In6PAs2Sb3 [Cm] was studied in r2SCAN meta-GGA, where its lattice constant a equals 5.873 Å, its lattice constant b equals 5.861 Å, its lattice constant c equals 18.28 Å, its density equals 6.517 g/cm³, its mean distance to the nearest neighbour equals 2.778 Å and its β of the conventional cell equals 90.04 °.
Within DFT (PBEsol), wurtzite GeC [P63mc] (at 4.5 GPa) is found to have a lattice constant a of 3.192 Å, a lattice constant c of 5.255 Å, a density of 6.060 g/cm³, a mean distance to the nearest neighbour of 1.958 Å, a shortest distance from C to its first shell of neighbours of 1.958 Å and a longest distance from C to its first shell of neighbours of 1.968 Å.
Cd2HgS2Se [P3m1] (+0.8% biaxial strain in the (0001) plane) was studied in DFT (PBE), where its lattice constant a equals 4.297 Å, its lattice constant c equals 10.40 Å, its density equals 5.678 g/cm³, its mean distance to the nearest neighbour equals 2.603 Å, its shortest distance from S to its first shell of neighbours equals 2.574 Å and its longest distance from S to its first shell of neighbours equals 2.598 Å.
Within DFT (PBE), Cd2AlIn3O8 [R-3m] (+3.6% biaxial strain in the (0001) plane) is found to have a lattice constant a of 6.740 Å, a lattice constant c of 15.08 Å, a density of 6.083 g/cm³, a mean distance to the nearest neighbour of 2.106 Å, a shortest distance from O to its first shell of neighbours of 2.021 Å and a longest distance from O to its first shell of neighbours of 2.315 Å.
Within DFT (PBE), wurtzite silicon carbide ((0001)-plane biaxial strain: -0.5%) is found to have a lattice constant a of 3.076 Å, a lattice constant c of 5.079 Å, a density of 3.199 g/cm³, a mean distance to the nearest neighbour of 1.886 Å, a shortest distance from C to its first shell of neighbours of 1.886 Å and a longest distance from C to its first shell of neighbours of 1.906 Å. Experimentally, unstrained SiC (2H wurtzite, P63mc) has a density of 3.2 g/cm³ (single crystal, X-ray density, X-ray diffraction). Experimentally, unstrained SiC (α, hexagonal, P63mc) has a = 3.082, c = 5.039 Å.
Sr3Ru2SnO9 [P4/mmm] ((110)-plane biaxial strain: +2%) was studied in DFT (PBE), where its lattice constant a equals 4.030 Å, its lattice constant c equals 12.32 Å, its density equals 6.043 g/cm³, its mean distance to the nearest neighbour equals 2.169 Å, its shortest distance from Ru to its first shell of neighbours equals 1.990 Å and its longest distance from Ru to its first shell of neighbours equals 2.027 Å.
Within DFT (PBE), SrNi2P4 [Fddd] is found to have a lattice constant a of 5.210 Å, a lattice constant b of 9.592 Å and a lattice constant c of 19.00 Å. In the lab, it shows a = 5.193, b = 9.56, c = 18.958 Å (90 K, on the paper's own axes).
Hf2TiO6 [Immm] was studied in r2SCAN meta-GGA, where its lattice constant a equals 3.523 Å, its lattice constant b equals 4.962 Å, its lattice constant c equals 10.49 Å, its density equals 9.073 g/cm³ and its mean distance to the nearest neighbour equals 2.120 Å.
Within DFT (PBE), Pd4Au3Ag [C2/m] ((100)-plane biaxial strain: +1.5%) is found to have a lattice constant a of 12.32 Å, a lattice constant b of 2.897 Å, a lattice constant c of 9.585 Å, a density of 13.96 g/cm³, a mean distance to the nearest neighbour of 2.842 Å and a shortest distance from Pd to its first shell of neighbours of 2.835 Å.
WMo3S8 [Pmm2] ((010)-plane biaxial strain: +1.5%) was studied in r²SCAN+D3(BJ), where its lattice constant a equals 3.216 Å, its lattice constant b equals 12.27 Å, its lattice constant c equals 5.574 Å, its density equals 5.497 g/cm³, its mean distance to the nearest neighbour equals 2.411 Å and its shortest distance from W to its first shell of neighbours equals 2.406 Å.
YSc4N5 [R-3m] was studied in DFT (PBEsol), where its lattice constant a equals 3.219 Å, its lattice constant c equals 39.42 Å, its density equals 4.771 g/cm³, its mean distance to the nearest neighbour equals 2.267 Å, its shortest distance from N to its first shell of neighbours equals 2.256 Å and its longest distance from N to its first shell of neighbours equals 2.355 Å.
Within DFT (PBEsol), PdS2 (palladium disulfide) [P-3m1] (external pressure of 3 GPa) is found to have a lattice constant a of 3.543 Å, a lattice constant c of 4.369 Å, a density of 5.962 g/cm³, a mean distance to the nearest neighbour of 2.381 Å and a mean distance from the S site to its 3 nearest neighbours of 2.381 Å. As measured, PdS2 (Pbca) at ambient pressure has a density of 4.75 g/cm³.
Within DFT (PBEsol), InGaS3 [R32] (+0.8% biaxial strain in the (0001) plane) is found to have a lattice constant a of 6.415 Å, a lattice constant c of 16.92 Å, a density of 4.636 g/cm³, a mean distance to the nearest neighbour of 2.484 Å, a shortest distance from Ga to its first shell of neighbours of 2.431 Å and a longest distance from Ga to its first shell of neighbours of 2.536 Å.
Sn4SiGe5 [Imm2] was studied in r2SCAN meta-GGA, where its lattice constant a equals 4.246 Å, its lattice constant b equals 4.251 Å, its lattice constant c equals 30.20 Å, its density equals 5.276 g/cm³ and its mean distance to the nearest neighbour equals 2.568 Å.
Within DFT (PBEsol), MoGeSi [I4mm] (+1.2% biaxial strain in the (110) plane) is found to have a lattice constant a of 3.258 Å, a lattice constant c of 8.104 Å, a density of 7.592 g/cm³, a mean distance to the nearest neighbour of 2.623 Å, a shortest distance from Si to its first shell of neighbours of 2.616 Å and a longest distance from Si to its first shell of neighbours of 2.780 Å.
Within DFT (PBE), Cd4SSeTe2 [R3m] is found to have a lattice constant a of 4.489 Å, a lattice constant c of 44.04 Å, a density of 5.288 g/cm³ and a mean distance to the nearest neighbour of 2.704 Å.
Within DFT (PBEsol), NbO2 (niobium dioxide) [I41/amd] (+3% uniaxial strain parallel to [001]) is found to have a lattice constant a of 3.994 Å, a lattice constant c of 8.974 Å, a density of 5.795 g/cm³, a mean distance to the nearest neighbour of 1.999 Å, a shortest distance from O to its first shell of neighbours of 1.999 Å and a longest distance from O to its first shell of neighbours of 2.169 Å. In the lab, unstrained NbO2 (I41/a) shows a density of 5.9 g/cm³ (single crystal, 293 K).
Within DFT (PBEsol), CdZnO2 [R3m] is found to have a lattice constant a of 3.354 Å, a lattice constant c of 16.96 Å, a density of 6.322 g/cm³, a mean distance to the nearest neighbour of 2.013 Å, a shortest distance from Cd to its first shell of neighbours of 2.154 Å and a longest distance from Cd to its first shell of neighbours of 2.181 Å.
Pb2ZrTiO6 [I4mm] was studied in DFT (PBEsol), where its lattice constant a equals 5.669 Å, its lattice constant c equals 8.297 Å, its density equals 8.090 g/cm³, its mean distance to the nearest neighbour equals 2.051 Å, its shortest distance from Ti to its first shell of neighbours equals 1.827 Å and its longest distance from Ti to its first shell of neighbours equals 2.185 Å.
Within DFT (PBEsol), In2Ga3As5 [R3m] (+3% biaxial strain in the (0001) plane) is found to have a lattice constant a of 4.249 Å, a lattice constant c of 49.90 Å, a density of 5.194 g/cm³, a mean distance to the nearest neighbour of 2.507 Å, a shortest distance from In to its first shell of neighbours of 2.617 Å and a longest distance from In to its first shell of neighbours of 2.639 Å.
Within PBE+D3(BJ), HfTe5 (hafnium pentatelluride) [Cmcm] ((010)-plane biaxial strain: +1%) is found to have a lattice constant a of 3.995 Å, a lattice constant b of 14.21 Å, a lattice constant c of 13.62 Å, a density of 7.010 g/cm³, a mean distance to the nearest neighbour of 2.892 Å and a shortest distance from Te to its first shell of neighbours of 2.790 Å. As measured, HfTe5 (Cmcm) has a = 3.971, b = 14.499, c = 13.729 Å (295 K, powder diffraction, on the paper's own axes). As measured, unstrained HfTe5 (Cmcm) has a density of 6.858 g/cm³ (X-ray lattice constants).
Pt4S3Se3Te2 [Pm] (+4.5% uniaxial strain parallel to [100]) was studied in PBE+D3(BJ), where its lattice constant a equals 5.085 Å, its lattice constant b equals 3.741 Å, its lattice constant c equals 12.98 Å, its density equals 9.204 g/cm³, its mean distance to the nearest neighbour equals 2.488 Å and its shortest distance from Te to its first shell of neighbours equals 2.638 Å.
InAlPAs [Pmm2] was studied in DFT (PBE), where its lattice constant a equals 4.107 Å, its lattice constant b equals 4.136 Å, its lattice constant c equals 5.849 Å, its density equals 4.140 g/cm³ and its mean distance to the nearest neighbour equals 2.476 Å.
ZrWC [P3m1] ((11-20)-plane biaxial strain: -2.25%) was studied in r2SCAN meta-GGA, where its lattice constant a equals 3.100 Å, its lattice constant c equals 4.955 Å, its density equals 11.34 g/cm³, its mean distance to the nearest neighbour equals 2.155 Å, its shortest distance from W to its first shell of neighbours equals 2.114 Å and its longest distance from W to its first shell of neighbours equals 2.152 Å.